crystal	space group	case	theory	result	observed
Ga3As2Sb	P3m1	-2% biaxial strain in the (0001) plane	PET-MAD-S 1.6 (machine-learned potential)	E_strain 8.430 meV per atom; direction-averaged in-plane stress σip (positive for tension) -2.820 GPa	-
FeCo3	Pm-3m	-	MACE-MPA-0 (machine-learned potential)	min. optical phonon freq. at Γ (imag. as negative) 138.0 1/cm	-
half-Heusler NiLuSb	F-43m	+1.2% biaxial strain in the (111) plane	DFT (PBEsol)	volume per atom 20.0 Å³/atom	unstrained NiLuSb (F-43m): volume = 20.04 Å³/atom (diffraction)
SnGeAs2	I-42d	-	DFT (PBEsol)	density 5.911 g/cm³; average distance from each atom to its closest neighbor 2.557 Å; lattice constant a 6.917 Å; cell parameter along the c axis 8.013 Å; avg. NN distance at the As site (2 neighbors) 2.462 Å	-